crystal	space group	case	functional	remark	theoretical bandgap [eV]	expt.
Br₃Cl₂Cs₂Ge₂I	P1	-	revTPSS	-	0.19	-
Bi₂Pt(100) surface	I4/mmm	10.2 Å slab	DFT-PBEsol	-	0.00	bulk Bi2Pt (phase not stated): band gap 0 eV (a metal, no gap)
Mg₆O₁₂SeTe	R3̄	-	HSE06@PBE	-	4.45	-
SiTa₂	-	(101) surface slab, roughly 10 Å in thickness, outermost Si sites occupied by Zr	DFT-PBEsol	-	0.00	-
MgZnO2	P4/mmm	-	vdW-DF-cx	-	1.62	Mg0.5Zn0.5O (alloy): band gap 4.5 eV (film)
vacancy-ordered double perovskite Rb2SnCl6	Fm-3m	-	HSEsol	-	3.75	optical gap 4.42 eV (powder, diffuse reflectance)
Pt(111) surface	Fm3̄m	9.2 Å slab	PW91	-	0.00	bulk Pt (Fm-3m): band gap 0 eV (a metal, no gap)
CuSbSr(112̄0) surface	P6₃/mmc	8.9 Å slab	DFT-PBE	-	0.78	-
AlN₄Sc₃(100) surface	I4/mmm	11.0 Å slab	DFT (LDA)	-	0.33	-
BiI₆Sb	R3	isolated sheet, 2-layer	r2SCAN+D3(BJ)	-	2.49	-
Na₂NbO₆Ta	P4/m	-	HSE06@PBE	-	3.76	-
GeS₂Sn	Pmc2₁	isolated sheet, 1-layer-thick film	HSE06@PBE	-	2.12	-
cinnabar-type HgTe(101̄0) surface	-	14.3 Å slab	DFT-PBEsol	-	0.28	bulk HgTe (phase not stated): band gap 0.0 eV (zero-gap material)
Sr4MgZnN4	Cmmm	-	LDA+U	doubtful: the gap is so narrow that the bands may be crossed or inverted	0.13	-
Sb₂SnTe₄	R3̄m	-	LDA (VWN)	doubtful: the gap is so narrow that the bands may be crossed or inverted	0.05	-
AlGaNa₂O₁₂Si₄	C2	-	hybrid DFT (HSE06)	-	6.50	-
Hg₃STe₂	P3m1	-	HSE06+D3(BJ)	-	0.00	-
Na2S	Fm-3m	(110) surface, 6.8 Å film	DFT-PBE	-	2.10	-
C₂GeSi₄Sn	P3m1	-	DFT-PBEsol	-	0.00	-
BiGeSbTe₄	Pm	-	HSE06@PBE	doubtful: the step to a band edge, which was taken from another method's bands, may not hold here	0.43	BiGeSbTe4 (trigonal, R-3m): band gap 0.2 eV
NaTh₃(111) surface	Pm3̄m	8.6 Å slab	DFT-PBEsol	-	0.00	-
OPb	Pmn2₁	-	HSE06@PBE	-	2.62	OPb (phase not stated): band gap 2.8 eV
FePd	R-3m	-	DFT-PBE	-	0.00	-
β-GaSe	-	-	hybrid DFT (HSE06)	-	1.72	band gap 2.0 eV